Calculated properties

| Compound | Symmetry | System | observed | Functional | Remark | Result |
|---|---|---|---|---|---|---|
| Rb<sub>2</sub>MgI<sub>4</sub> | I4/mmm, tetragonal | constrained to the Cs<sub>2</sub>MgI<sub>4</sub> lattice | - | DFT (PBEsol) | - | theoretical smallest direct gap 2.842 eV |
| MgTaNi2 | Fm-3m | - | - | DFT-LDA | - | elastic constant C44 89.93 GPa; Poisson's ratio (Hill average) 0.335; longitudinal speed of sound in a polycrystal 5.227 km/s; transverse speed of sound in a polycrystal 2.606 km/s; elastic Debye temperature 368.5 K |
| BeSnP2 | I-42d | - | - | DFT (PBEsol) | - | theoretical band gap 0.79 eV |
| Li<sub>3</sub>Ga | Fm-3m, cubic | (110)-plane biaxial strain: -2.4% | - | PET-OMat-S (machine-learned potential) | - | energy relative to the unstrained cell 3.932 meV/atom; mean in-plane stress, positive in tension -1.726 GPa |
| CaZnSn | P6<sub>3</sub>mc, hexagonal | 0.5 GPa | CaZnSn (P63mc) at ambient pressure: volume = 23.86 Å³/atom (diffraction) | MS2 | - | volume 23.0 Å³ per atom |
| Hf<sub>2</sub>AlC MAX phase | P6<sub>3</sub>/mmc, hexagonal | constrained to the Hf<sub>2</sub>GaC lattice | - | HSE06 hybrid DFT | - | theoretical band gap 0.00 eV |
| CaAg<sub>3</sub>Ga<sub>2</sub> | Cmmm, orthorhombic | (001)-plane biaxial strain: -2% | - | MACE-MPA-0 (machine-learned potential) | - | volume 19.7 Å³ per atom |
| GeSi<sub>3</sub> | P-4m2, tetragonal | +3% shear, axes [100] and [001] | - | Tersoff (force field) | - | energy relative to the unstrained cell 4.004 meV/atom; shear stress 2.069 GPa |
| BaAgC<sub>2</sub> | P4/mmm, tetragonal | - | - | SevenNet-l3i5 (machine-learned potential) | - | elastic constant C44 37.86 GPa; Poisson's ratio (Hill average) 0.337; longitudinal speed of sound in a polycrystal 4.174 km/s; transverse speed of sound in a polycrystal 2.068 km/s; elastic Debye temperature 258.5 K |
| LiBa2NTe | P4/mmm | - | - | DFT (PBEsol) | - | bulk modulus 44 GPa |
| NiAuIn<sub>4</sub> | P4/mmm, tetragonal | - | - | PET-OMAD-S (machine-learned potential) | - | volume 21.1 Å³ per atom |
| MoNb2W3 | P4/mmm | - | - | HISS | - | density of states within about 0.2 eV of the Fermi level 0.378 states/eV per atom; shear modulus (Hill average) 106.3 GPa; Young's modulus (Hill average) 283.6 GPa; elastic constant C11 489.2 GPa; elastic constant C12 194.4 GPa; elastic constant C13 174.7 GPa |
| SnPtS4 | Imma | - | - | DFT (PBEsol) | - | hole mass (harmonic mean over directions) 0.638 m_e; shear modulus (Hill average) 28.70 GPa; Young's modulus (Hill average) 71.00 GPa; Poisson's ratio (Hill average) 0.237; longitudinal speed of sound in a polycrystal 3.863 km/s |
| strontium hexafluorotitanate | R-3m, rhombohedral | - | - | DFT (PBEsol) | - | shear modulus (Hill average) 15.55 GPa; Young's modulus (Hill average) 43.09 GPa; elastic constant C11 85.86 GPa; elastic constant C12 64.63 GPa; elastic constant C13 36.26 GPa |
| cobalt digermanide | Fm-3m, cubic | - | - | HSE06 hybrid DFT | - | density of states within about 0.2 eV of the Fermi level 0.369 states/eV per atom; mean Fermi velocity 8.117 10⁵ m/s |
| Cd2PbO4 | C2/m | - | - | r2SCAN meta-GGA | doubtful: two programs disagree under PBEsol | density 8.237 g/cm³; lattice constant a 11.37 Å |